Calculated properties

C9H5N in P-1 (biaxial ε∥ = +1.5%, (001) plane) was studied in rVV10 (remark: doubtful), where its hole effective mass (harmonic mean over directions) equals 2.481 m_0. Within HSE06+D3, krypton in Fm-3m (under 8 GPa pressure) is found to have a volume per atom of 29.0 Å3/atom. C20H10F8O4 in P-1 was studied in SevenNet-l3i5+D3(BJ) (machine-learned potential), where its volume per atom equals 10.3 Å3/atom. Experiment gives C20H10F8O4 (P-1) a volume of 11.25 Å³/atom (203 K, diffraction). Within AM05, LiTaO2 in P-6m2 is found to have an electronic density of states near the Fermi level (within about 0.4 eV) of 0.469 states/eV per atom. Within hybrid DFT (HSE06), ScGe2 in Cmcm is found to have an electronic density of states near the Fermi level (within about 0.2 eV) of 0.307 states/eV per atom. Within RS-DDH, MgHg2STe2 in Cm (under 0.5 GPa pressure) is found to have a theoretical bandgap of 0.80 eV. Hf2PdPtGe2 in Pmc21 was studied in hybrid DFT (HSE06), where its theoretical bandgap equals 0.00 eV. delafossite silver indium oxide (-3% biaxial strain parallel to (11-20), zero out-of-plane strain) was studied in DFT (r2SCAN), where its strain energy per atom equals 31.77 meV per atom and its mean in-plane stress σ∥ (positive = tensile) equals -11.96 GPa. Ta3Pb in I-42m (-3% biaxial strain in the (110) plane) was studied in DFT (r2SCAN), where its volume per atom equals 19.6 Å3/atom. ScPt2Ge in Cmcm was studied in mBEEF, where its theoretical bandgap equals 0.00 eV. magnesium telluride in P4_2/mnm (-1% strain applied along the [100] axis) was studied in RS-DDH, where its strong-absorption onset (α = 10 μm⁻¹) equals 4.349 eV, its R at 589 nm equals 15.30 %, its index of refraction n for 589 nm light equals 2.285, its extinction coefficient at 589 nm equals 0.000, its index of refraction n for 193 nm light equals 2.249 and its extinction coefficient at 193 nm equals 2.155. KRuO3 in P2_1/m was studied in DFT (r2SCAN), where its formation energy equals -1.38 eV atom⁻¹. Within PET-OMAD-S (machine-learned potential), Cd2HfZrN4 in Imma (Imma order with 62% unlike pairs) is found to have a transverse elastic wave velocity in the polycrystal of 3.029 km/s and a θD from elastic constants of 436.5 K. V2Cu in P-3m1 was studied in optPBE-vdW, where its volume per atom equals 13.1 Å3/atom. Cs2Li2RhO4 in Immm (+1% biaxial strain in the (001) plane) was studied in DFT (PBEsol), where its volume per atom equals 15.9 Å3/atom. C9H8ClNO3 in P-1 (under 6 GPa pressure) was studied in evGW0@r2SCAN, where its theoretical minimum direct band gap equals 5.293 eV. Sc2NbVO8 in I-4m2 was studied in DFT (PBEsol), where its formation energy equals -2.96 eV atom⁻¹. Within SevenNet-l3i5 (machine-learned potential), dicobalt phosphide in I4/mmm is found to have a θD from elastic constants of 457.4 K. Within DFT (PBEsol), Ba3MnSb2O6 in P-3m1 is found to have an electronic density of states near the Fermi level (within about 0.4 eV) of 0.195 states/eV per atom, a spin polarization P close to the Fermi level of 19.33 % and a maximum atom-resolved spin moment of 4.026 μB. Within DFT (r2SCAN), Y2SnTe4 in P1 (Cm order) is found to have a ΔE relative to the C2/m configuration of 0.414 meV per atom. NaLi2AgI4 in Ama2 was studied in DFT (r2SCAN), where its formation energy equals -1.24 eV atom⁻¹. Within DFT (PBEsol), BaCa2GaO4F in I4/mcm (-3% biaxial strain in the (001) plane) is found to have a volume per atom of 12.9 Å3/atom. Within GFN1-xTB (tight binding), Ge2C3 in C2/m (lattice parameters set to Si2C3 values) is found to have a theoretical minimum direct band gap of 0.889 eV. PtCo3Ga4 in R3 was studied in SevenNet-l3i5 (machine-learned potential), where its C44 equals 52.95 GPa, its Hill-averaged Poisson ratio equals 0.350, its aggregate compressional wave velocity VP equals 4.655 km/s, its transverse elastic wave velocity in the polycrystal equals 2.237 km/s and its θD from elastic constants equals 316.6 K. Within HSE06+D3, C14H12N2O4 in P-1 (biaxial ε∥ = +1.6%, (001) plane) is found to have a volume per atom of 9.5 Å3/atom. Experiment gives unstrained C14H12N2O4 (P-1) a volume of 9.58 Å³/atom (150 K, diffraction). Fe2Pt5Ni3 in C2/m (+1% strain applied along the [010] axis) was studied in DFT (PBEsol), where its longest Ni–X distance (X = first-shell neighbor) equals 2.766 Å and its mean transverse strain ε_trans equals -0.382 %. HfFe4Cu in F-43m was studied in hybrid DFT (HSE06), where its magnetization M equals 1.64 μB/atom. Within DFT (r2SCAN), TaNbAs2 in Imm2 (biaxial ε∥ = -1.2%, (001) plane) is found to have a theoretical bandgap of 0.00 eV. Within r2SCAN+SOC, CdCl2-type cobalt dichloride is found to have a theoretical bandgap of 1.50 eV. Experimentally, CoCl2 (R-3m) has an optical gap of 3.35 eV (single crystal, charge-transfer absorption edge). CuInBr4 in I-4 was studied in DFT (PBEsol) (remark: doubtful: two programs disagree under PBEsol; without LO-TO splitting), where its highest-frequency Γ mode without LO–TO splitting equals 216 1/cm. Within r2SCAN+D3(BJ)+SOC, MgZr2Pt9 in P4/mmm (+2% biaxial strain in the (110) plane) is found to have a theoretical bandgap of 0.00 eV. Within DFT (r2SCAN), FeNiLi2 in P4mm is found to have a magnetization M of 0.78 μB/atom.